Calculated properties

We ran PBEsol on Cr1 Mo2 O12 W1 [P1] and found that its formation energy is -1.9 eV/atom.

When NaSi2N3 [Cmc21] is calculated with PBE (remark: doubtful: it includes the strain energy of another functional's geometry), the formation energy is -1.0 eV/atom.

When O4 Pb1 Sn3 [Amm2] is calculated with SevenNet-0+D3(BJ) (machine-learned potential), the formation energy is -1.4 eV/atom.

We ran PET-OMat-S (machine-learned potential) on CoPtNi2Si4 [P21/m] and found that its formation energy is -0.5 eV/atom.

We ran PBEsol on WReB [Fmmm] (remark: doubtful: it includes the strain energy of another functional's geometry) and found that its formation energy is -0.3 eV/atom.

When ordered GaAs0.75Sb0.25 [Pmm2] is calculated with r²SCAN, the formation energy is -0.4 eV/atom.

We ran PBE+D3(BJ) on a nanosheet of ordered WSe0.25Te1.75 [Pm] (1 ML) and found that its formation energy is -0.1 eV/atom.

We ran PBEsol on Mn2 Nb2 O7 [C2/m] (remark: not the ground state) and found that its formation energy is -2.2 eV/atom.

We ran r²SCAN on 1T-TiSe2 [P-3m1] (remark: doubtful: it includes the strain energy of another functional's geometry) and found that its formation energy is -1.3 eV/atom.

We ran PBEsol on Al2 Ga1 P3 [P3m1] and found that its formation energy is -0.5 eV/atom.

When Li1 Ni1 P1 [P4/nmm] is calculated with PET-OMat-S (machine-learned potential), the formation energy is -0.6 eV/atom.

When Se1 Sn1 Ti1 [P3m1] is calculated with r²SCAN, the formation energy is -0.6 eV/atom.

When Cu1 In1 Se2 (I-42d) is measured, the formation enthalpy is -200 kJ/mol. When Cu1 In1 Se2 [P3m1] is calculated with PBEsol, the formation energy is -0.3 eV/atom.

We ran PBE on Ag1 Co3 In4 Ni3 Pd1 [Pm] and found that its formation energy is 0.1 eV/atom.

We ran PBEsol on ordered Mg0.75Zn0.25F2 [Immm] and found that its formation energy is -3.2 eV/atom.

Experiment gives SrHfO3 (Pnma) a formation enthalpy of -1784 kJ/mol (298 K, Kubaschewski's thermochemical tables). We ran SevenNet-0 (machine-learned potential) on orthorhombic SrHfO3 [Pnma] and found that its formation energy is -3.4 eV/atom.

We ran WC on a nanosheet of Mo1 Se2 Ta1 Te2 and found that its formation energy is -0.4 eV/atom.

We ran PBEsol on ordered Sn0.2Ge0.4Si0.4 [Cm] and found that its formation energy is 0.1 eV/atom.

When ZnGeO3 ilmenite is calculated with r²SCAN+D3(BJ), the formation energy is -1.8 eV/atom.

When PtMn [P4/mmm] is calculated with SevenNet-0 (machine-learned potential) (remark: not the ground state), the formation energy is -0.4 eV/atom.

Experimentally, Al1 O3 Y1 (perovskite, Pnma) has a formation enthalpy of -1813.4 kJ/mol (298 K). When Al1 O3 Y1 [R-3c] is calculated with PBE, the formation energy is -3.3 eV/atom.

We ran PET-OMAD-S (machine-learned potential) on Sn8Ge4Pb3Si [P3m1] and found that its formation energy is 0.1 eV/atom.

We ran PBEsol on Cd1 S4 Se1 Zn4 [R3m] (remark: doubtful: it includes the strain energy of another functional's geometry) and found that its formation energy is -0.7 eV/atom.

When O6 Se2 Si1 [P21/c] is calculated with LDA, the formation energy is -1.7 eV/atom.

We ran PBEsol on As1 O12 Pb2 Sb3 [P312] and found that its formation energy is -1.4 eV/atom.

We ran PBE on C7 Hf6 Ta1 [C2/m] and found that its formation energy is -1.0 eV/atom.

We ran LDA on a nanosheet of Ge1 Sb4 Se8 Sn1 and found that its formation energy is -0.2 eV/atom.

When Br8 Cd1 Li6 [Fm-3m] is calculated with PBE+D3(BJ) (remark: doubtful: it includes the strain energy of another functional's geometry), the formation energy is -1.6 eV/atom.

When CoNi4Cu [Cm] is calculated with MACE-MPA-0 (machine-learned potential), the formation energy is 0.0 eV/atom.

We ran PBEsol on B4 Cr1 Fe8 Mn1 Si2 [I4/m] and found that its formation energy is -0.4 eV/atom.

We ran LDA on Co5 Fe2 Ni1 Pt8 [I-42m] (remark: doubtful: it includes the strain energy of another functional's geometry) and found that its formation energy is 0.0 eV/atom.

We ran PBEsol on Ca1 Cd1 O6 Sn2 [R3] and found that its formation energy is -1.8 eV/atom.